{"compound": "B3NP2", "space_group": "P3m1", "method": "DFT-PBEsol", "volume [Å³/atom]": 9.7}
{"compound": "tetragonal silicon tetraiodide (SiI4)", "space_group": "I-42m, tetragonal", "experimental value": "SiI4 (Pa-3): volume = 42.98 Å³/atom (diffraction)", "method": "HSE06+D3", "volume [Å³/atom]": 48.4}
{"compound": "Cs2LiYI6", "space_group": "Fm-3m", "system": "+2% uniaxial strain along [110]", "method": "MACE-MPA-0 (machine-learned potential)", "volume [Å³/atom]": 44.9}
{"compound": "tetragonal GaScIn2N4", "space_group": "I-4m2, tetragonal", "method": "vdW-DF3-opt1", "volume [Å³/atom]": 11.6}
{"compound": "thiourea (CH4N2S) phase VI", "system": "at p = 2 GPa", "method": "r2SCAN+D3(BJ)", "volume [Å³/atom]": 9.3}
{"compound": "rhombohedral Y2Ga2Se", "space_group": "R-3m, rhombohedral", "system": "-3% equibiaxial strain in (0001)", "method": "DFT-PBEsol", "volume [Å³/atom]": 20.8}
{"compound": "tetragonal ZrNbMo2Cr4C4", "space_group": "I4mm, tetragonal", "method": "PET-OMAD-S (machine-learned potential)", "volume [Å³/atom]": 11.3}
{"compound": "orthorhombic Lu3AlO6", "space_group": "Cmc21, orthorhombic", "system": "+2.4% equibiaxial strain in (100)", "method": "DFT-HSE06", "volume [Å³/atom]": 12.9}
{"compound": "orthorhombic MnCo4Al2Cd", "space_group": "Pmmm, orthorhombic", "method": "DFT-HSE06", "remark": "doubtful: the cell isn't fully relaxed", "volume [Å³/atom]": 14.1}
{"compound": "tetragonal BaCu2O2", "space_group": "I41/amd, tetragonal", "experimental value": "volume = 16.48 Å³/atom (diffraction)", "method": "optB88-vdW", "volume [Å³/atom]": 16.8}
{"compound": "orthorhombic PdPt7Sn", "space_group": "Imm2, orthorhombic", "method": "DFT-PBEsol", "volume [Å³/atom]": 15.4}
{"compound": "Ru3Ni2Al5", "space_group": "P2/m", "system": "+0.75% biaxial strain in the (001) plane", "method": "DFT-r2SCAN", "volume [Å³/atom]": 12.8}
{"compound": "rhombohedral Sb4MnSe8", "space_group": "R-3m, rhombohedral", "system": "+1.6% equibiaxial strain in (0001)", "method": "DFT-PBEsol", "volume [Å³/atom]": 25.3}
{"compound": "monoclinic CoIr2Al4", "space_group": "C2/m, monoclinic", "method": "DFT-r2SCAN", "volume [Å³/atom]": 14.4}
{"compound": "trigonal Ni5Cu7", "space_group": "P3m1, trigonal", "system": "+2.4% equibiaxial strain in (0001)", "method": "MEAM (force field)", "volume [Å³/atom]": 11.8}
{"compound": "orthorhombic WIr2Co", "space_group": "Ama2, orthorhombic", "method": "DFT-PBEsol", "volume [Å³/atom]": 13.4}
{"compound": "LaCrO4", "space_group": "I41/a", "system": "no spin", "method": "DFT-r2SCAN", "volume [Å³/atom]": 13.4}
{"compound": "delta-Pd2Al3", "system": "-1% axial strain in the [1-100] direction", "method": "MEAM (force field)", "volume [Å³/atom]": 14.8}
{"compound": "tetragonal Li2SrGeSe4", "space_group": "I-42m, tetragonal", "system": "at p = 2 GPa", "method": "DFT-PBEsol", "volume [Å³/atom]": 22.4}
{"compound": "cubic KYbBr3", "space_group": "Pm-3m, cubic", "system": "-0.75% equibiaxial strain in (111)", "method": "DFT-r2SCAN", "volume [Å³/atom]": 34.8}
{"compound": "tetragonal SrNiGa6", "space_group": "P4/mmm, tetragonal", "method": "optB88-vdW", "volume [Å³/atom]": 19.3}
{"compound": "orthorhombic In3As2Sb", "space_group": "Immm, orthorhombic", "system": "+1% equibiaxial strain in (001)", "method": "PET-OMAD-S (machine-learned potential)", "volume [Å³/atom]": 24.4}
{"compound": "cubic perovskite strontium hafnate", "system": "Pmmm initial structure", "method": "DFT-PBEsol", "volume [Å³/atom]": 13.7}
{"compound": "cubic MnFeRhGe", "space_group": "F-43m, cubic", "method": "PET-OMat-S (machine-learned potential)", "volume [Å³/atom]": 12.8}